Simulation summary

Calculations on YMgCo4 (space group No. 216) with DFT (r2SCAN) yield a maximum local magnetic moment of 1.72 μ_B, a μ_0M of 0.75 T, a magnitude of the spin polarisation of the Fermi-level density of states of 65 % and an energetic preference for ferromagnetism over the lowest-lying alternative ordering of 64 meV per magnetic atom. In experiments on YMgCo4 (F-43m), the ordered moment is 1 μB (for Co, spontaneous magnetization per Co atom). With DFT-PBE, we obtain for LaMnGa (space group No. 38) a maximum local magnetic moment of 3.56 μ_B, a μ_0M of 0.14 T, a magnitude of the spin polarisation of the Fermi-level density of states of 13 % and an energetic preference for ferromagnetism over the lowest-lying alternative ordering of -113 meV per magnetic atom. With DFT (r2SCAN), we obtain for Mn2CdP2 (space group No. 164) a maximum local magnetic moment of 3.79 μ_B, a μ_0M of 0.00 T and an energetic preference for ferromagnetism over the lowest-lying alternative ordering of -378.8 meV per magnetic atom. With r²SCAN+U, we obtain for Sr2MoO4 (space group No. 139) a maximum local magnetic moment of 0.99 μ_B, a μ_0M of 0.00 T and an energetic preference for ferromagnetism over the lowest-lying alternative ordering of -84 meV per magnetic atom. Calculations on Re2Fe3Si (space group No. 194) with DFT (r2SCAN) yield a maximum local magnetic moment of 2.45 μ_B, a μ_0M of 0.00 T, a magnitude of the spin polarisation of the Fermi-level density of states of 0.0 % and an energetic preference for ferromagnetism over the lowest-lying alternative ordering of -9 meV per magnetic atom. Calculations on Ba2SrSnN (space group Cmcm) with r²SCAN+rVV10 (remark: the magnetic order is undecided) yield a maximum local magnetic moment of 0.29 μ_B, a μ_0M of 0.00 T, a magnitude of the spin polarisation of the Fermi-level density of states of 0.0 % and an energetic preference for ferromagnetism over the lowest-lying alternative ordering of -2.7 meV per magnetic atom. Calculations on inverse spinel CuFe2O4 (space group No. 74) with DFT (r2SCAN) yield a maximum local magnetic moment of 3.97 μ_B and a μ_0M of 1.71 T. Experimentally, CuFe2O4 (I41/amd) has a saturation magnetisation of 0.17 T (298 K, slow-cooled). Calculations on BaLa2MnSe5 (space group I4/mcm) with r²SCAN+rVV10 yield a maximum local magnetic moment of 4.09 μ_B, a μ_0M of 0.00 T and an energetic preference for ferromagnetism over the lowest-lying alternative ordering of -24 meV per magnetic atom. With DFT (r2SCAN), we obtain for CaMn2Sb2 (space group No. 109) a maximum local magnetic moment of 4.11 μ_B, a μ_0M of 0.00 T and an energetic preference for ferromagnetism over the lowest-lying alternative ordering of -306 meV per magnetic atom. Measurements on CaMn2Sb2 (trigonal CaAl2Si2-type, P-3m1) find an ordered moment of 2.8 μB (for Mn, neutron diffraction). With r²SCAN+U, we obtain for TlMnO3 (space group No. 62) a maximum local magnetic moment of 3.51 μ_B, a μ_0M of 0.81 T, a magnitude of the spin polarisation of the Fermi-level density of states of 83 % and an energetic preference for ferromagnetism over the lowest-lying alternative ordering of 25 meV per magnetic atom. Calculations on NaCrBr3 (space group No. 62) with HSE06+D3 yield a maximum local magnetic moment of 3.55 μ_B, a μ_0M of 0.38 T and an energetic preference for ferromagnetism over the lowest-lying alternative ordering of 5 meV per magnetic atom. With r²SCAN+U, we obtain for Cr2V7O10 (space group No. 2) a maximum local magnetic moment of 2.37 μ_B and an energetic preference for ferromagnetism over the lowest-lying alternative ordering of -242.7 meV per magnetic atom. With r²SCAN+U, we obtain for Li2Fe3Te2O12 (space group No. 148) a maximum local magnetic moment of 3.97 μ_B and a μ_0M of 0.00 T. With r²SCAN+rVV10, we obtain for Fe(OH)3 (space group No. 6) a maximum local magnetic moment of 3.92 μ_B, a μ_0M of 0.00 T and an energetic preference for ferromagnetism over the lowest-lying alternative ordering of -128 meV per magnetic atom. Calculations on YCr3Ti4O12 (space group No. 204) with r²SCAN+U (remark: the magnetic order is undecided) yield a maximum local magnetic moment of 3.08 μ_B, a μ_0M of 0.28 T, a magnitude of the spin polarisation of the Fermi-level density of states of 86 % and an energetic preference for ferromagnetism over the lowest-lying alternative ordering of -4.6 meV per magnetic atom. Calculations on CeNi4IrAs3 (space group No. 36) with DFT-PBE yield a maximum local magnetic moment of 0.66 μ_B, a μ_0M of 0.00 T, a magnitude of the spin polarisation of the Fermi-level density of states of 0.0 % and an energetic preference for ferromagnetism over the lowest-lying alternative ordering of -3 meV per magnetic atom.